C14 Mg2Y (P63/mmc): calculated and measured properties

### Lattice constant a
| source | value | notes |
|---|---|---|
| DFT-PBEsol | 6.002 Å | calculated |
| DFT (r2SCAN) | 6.043 Å | calculated |
| measured | 6.037 Å | MgZn2 type |
| measured | 6.02 Å | diffraction |